First-principles data

r2SCAN+U gives F4FeGe (space group Pmn21, No. 31) a largest local spin moment inside an integration sphere of 3.37 Bohr magnetons, an avg. spin splitting (VBM − 1 eV to VBM) of 0.012 eV, a mean spin splitting ⟨ΔE_s⟩ of the empty bands (lowest 1 eV) of 0.029 eV and an E(best non-AM order) − E(best AM order) of 0.2 meV per magnetic atom. r2SCAN meta-GGA predicts that AlB2Fe5Zr2 (space group Pbam, No. 55) has a largest local spin moment inside an integration sphere of 1.97 Bohr magnetons, an avg. spin splitting (VBM − 1 eV to VBM) of 0.026 eV, a mean spin splitting ⟨ΔE_s⟩ of the empty bands (lowest 1 eV) of 0.028 eV and a maximum spin polarisation of the current of 41 %. r2SCAN+rVV10 gives Te6Ti2V (space group C2/m, No. 12) a largest local spin moment inside an integration sphere of 1.77 Bohr magnetons. r2SCAN+U gives Ni2O7Sn2Sr (space group I4/mmm, No. 139) a largest local spin moment inside an integration sphere of 1.67 Bohr magnetons. r2SCAN+U gives CsF7Pu2 (space group Cmmm, No. 65) a largest local spin moment inside an integration sphere of 4.40 Bohr magnetons. r2SCAN meta-GGA gives MgRh2V (space group Fm-3m, No. 225) a largest local spin moment inside an integration sphere of 1.16 Bohr magnetons. r2SCAN+rVV10 gives C24H18Cl4Mn2N12 (space group P-1, No. 2) a largest local spin moment inside an integration sphere of 4.18 Bohr magnetons. r2SCAN meta-GGA predicts that URhIn5 (space group P4/mmm) has a largest local spin moment inside an integration sphere of 2.60 Bohr magnetons. As measured, URhIn5 (P4/mmm) has an ordered moment of 1.65 μB (single crystal, for U, single-crystal neutron diffraction). r2SCAN+U+rVV10 predicts that B2FeO6Sn2 (space group C2/m, No. 12) has a largest local spin moment inside an integration sphere of 3.46 Bohr magnetons. r2SCAN+U gives YCuF5 (space group C2/c) a largest local spin moment inside an integration sphere of 0.81 Bohr magnetons, an avg. spin splitting (VBM − 1 eV to VBM) of 0.008 eV, a mean spin splitting ⟨ΔE_s⟩ of the empty bands (lowest 1 eV) of 0.003 eV and an E(best non-AM order) − E(best AM order) of 0.0 meV per magnetic atom. r2SCAN+U predicts that F4NiSr (space group P21/c, No. 14) has a largest local spin moment inside an integration sphere of 1.74 Bohr magnetons, an avg. spin splitting (VBM − 1 eV to VBM) of 0.011 eV, a mean spin splitting ⟨ΔE_s⟩ of the empty bands (lowest 1 eV) of 0.005 eV and an E(best non-AM order) − E(best AM order) of 0.0 meV per magnetic atom. r2SCAN meta-GGA predicts that Ag4Au3Mn (space group C2/m, No. 12) has a largest local spin moment inside an integration sphere of 4.32 Bohr magnetons. r2SCAN meta-GGA predicts that Mn2Nb (space group Fd-3m, No. 227) has a largest local spin moment inside an integration sphere of 2.99 Bohr magnetons and an E(best non-AM order) − E(best AM order) of -11 meV per magnetic atom. r2SCAN meta-GGA gives FePtV (space group Cmcm, No. 63) a largest local spin moment inside an integration sphere of 2.98 Bohr magnetons. r2SCAN meta-GGA gives Co2La3Mg3 (space group C2/m, No. 12) a largest local spin moment inside an integration sphere of 0.95 Bohr magnetons. r2SCAN+U gives O4VZr (space group C2/m, No. 12) a largest local spin moment inside an integration sphere of 0.74 Bohr magnetons. r2SCAN meta-GGA gives Co2MoRh (space group Cmcm, No. 63) a largest local spin moment inside an integration sphere of 1.42 Bohr magnetons and an E(best non-AM order) − E(best AM order) of -137 meV per magnetic atom. r2SCAN meta-GGA predicts that Sc3ZrSn (space group P21/m) has a largest local spin moment inside an integration sphere of 0.31 Bohr magnetons. r2SCAN meta-GGA gives CoPtRh6 (space group P4/mmm, No. 123) a largest local spin moment inside an integration sphere of 2.28 Bohr magnetons. r2SCAN+U gives AgNp3O12Tl4 (space group Im-3m, No. 229) a largest local spin moment inside an integration sphere of 1.04 Bohr magnetons. r2SCAN meta-GGA predicts that Fe3CoAl4 (space group P4/mmm) has a largest local spin moment inside an integration sphere of 2.19 Bohr magnetons. r2SCAN meta-GGA predicts that MnGe13Si17P (space group Pm) has a largest local spin moment inside an integration sphere of 3.47 Bohr magnetons. r2SCAN+rVV10 gives KGdMnSe3 (space group Cmcm) a largest local spin moment inside an integration sphere of 6.99 Bohr magnetons and an E(best non-AM order) − E(best AM order) of -14 meV per magnetic atom. r2SCAN meta-GGA gives MnFe2InC (space group C2/m) a largest local spin moment inside an integration sphere of 2.90 Bohr magnetons. r2SCAN+rVV10 predicts that NaV5Te8 (space group Cm) has a largest local spin moment inside an integration sphere of 2.14 Bohr magnetons. r2SCAN+rVV10 predicts that MnC6O2N6H8 (space group C2/m, No. 12) has a largest local spin moment inside an integration sphere of 4.20 Bohr magnetons. r2SCAN meta-GGA gives FeRu4Ta3 (space group Pmmm, No. 47) a largest local spin moment inside an integration sphere of 3.20 Bohr magnetons. r2SCAN+U predicts that Ba3BiFe2O8 (space group P-3m1, No. 164) has a largest local spin moment inside an integration sphere of 3.54 Bohr magnetons. r2SCAN meta-GGA gives AgCa2S5U (space group Cmc21, No. 36) a largest local spin moment inside an integration sphere of 1.19 Bohr magnetons and an E(best non-AM order) − E(best AM order) of -2.7 meV per magnetic atom. r2SCAN+rVV10 gives BiBr4Gd3O4 (space group Amm2, No. 38) a largest local spin moment inside an integration sphere of 6.86 Bohr magnetons. r2SCAN meta-GGA predicts that Fe12P7Y2 (space group P-6, No. 174) has a largest local spin moment inside an integration sphere of 2.81 Bohr magnetons. r2SCAN meta-GGA gives Hf4FeGa3 (space group Pmm2) a largest local spin moment inside an integration sphere of 1.96 Bohr magnetons.